Simulation summary

formula, symmetry, case, method, volume [Å³/atom], measured
hexagonal Li8SnO6, "P63cm, #185", -, rigid-ion Morse (force field), 10, Li8SnO6 (R-3): volume 8.77 Å³/atom (diffraction)
trigonal InGaPSb, "P3m1, #156", -, PET-OMAD-S (machine-learned potential), 27, -
orthorhombic TiVW2N2, "C2221, #20", (001)-plane biaxial strain: -2%, PET-OMat-S (machine-learned potential), 12, -
orthorhombic HfSnO4, "Pmn21, #31", at a pressure of 2 GPa, PET-OMat-S (machine-learned potential), 13, -
PbRuP2, R3m, at 2 GPa, GGA-PBEsol, 21, -
tetragonal GaAl2As3, "I-4m2, #119", -, GGA-PBE, 24, -
monoclinic Cd8S2Se3Te3, "Pm, #6", -, PET-MAD-S 1.6 (machine-learned potential), 30, -
tetragonal IrRhAl2, "P4/mmm, #123", -, MACE-MPA-0 (machine-learned potential), 14, -
rhombohedral CoAl, "R-3m, #166", moments aligned ferromagnetically, GGA-PBE, 12, -
trigonal NaAu2Ag2P4, "P-3m1, #164", -, PET-OMat-S (machine-learned potential), 22, -
LaPbAlNbO6, F-43m, -, LDA, 12, -
monoclinic TiTaGeSi3, "C2, #5", -, PET-OMat-S (machine-learned potential), 15, -
Sr2LaRuO6, R-3, +3% biaxial strain in the (11-20) plane, MACE-MPA-0 (machine-learned potential), 16, -
orthorhombic PdSeS, "Pca21, #29", (001)-plane biaxial strain: +0.8%, rev-vdW-DF2, 20, -
monoclinic Hf2ZrGeSi2N8, "C2, #5", +1% [010] uniaxial strain, GGA-PBEsol, 12, -
rhombohedral PbFe2SnO6, "R3, #146", -1.6% [0001] uniaxial strain, PET-OMat-S (machine-learned potential), 12, -
tetragonal ScTiN2, "P4/mmm, #123", -, GGA-PBEsol, 10, -
Tl2Te5, I4/m, +1.6% biaxial strain in the (110) plane, PET-OMat-S+D3(BJ) (machine-learned potential), 34, -
AsGaB2N4, Pm, -, LDA, 9, -
FeSi-type RuSi, P213, -, LDA, 13, -
hexagonal CoCu, "P63/mmc, #194", +1.6% [1-100] uniaxial strain, MEAM (force field), 12, -
tetragonal CaBi2O6, "P42/mnm, #136", -, GGA-PBE, 15, -
B2 LuAu, Pm-3m, -, r²SCAN, 22, volume 21.35 Å³/atom (diffraction)
In3As2Sb, I-4m2, -, GGA-PBEsol, 30, -